DFT results

- fcc Rh: DFT (LDA) V/N 13 Å^3/atom; vs measured: volume = 13.75 Å³/atom (diffraction)
- CdZnBr4 (P2/m): DFT (LDA) calculated E_gap 2.5 eV
- CoB (Pnma, No. 62), -1.6% biaxial strain in the (001) plane: DFT (LDA) (remark: doubtful) electronic density of states near the Fermi level (within about 0.2 eV) 0.130 states/eV per atom
- GaB3N2As2 (Pmm2, No. 25): GW (G₀W₀@PBE) calculated E_gap 0.8 eV
- SrTiO3 (R3m), on the lattice of BaTiO3: DFT-PBEsol directional harmonic mean hole mass ⟨1/mh*⟩⁻¹ 1.343 m_e
- TaNb2P3 (P-6m2): DFT (LDA) (remark: doubtful: it includes the strain energy of another functional's geometry) formation energy -1.1 eV/atom
- Cs3Cl2I (P-6m2): MACE-MPA-0 (machine-learned potential) lowest q = 0 optical phonon frequency ν_opt (minus sign if imaginary) 24.19 cm^-1
- CuRuCoNi (F-43m, No. 216): PBE+rVV10L V/N 12 Å^3/atom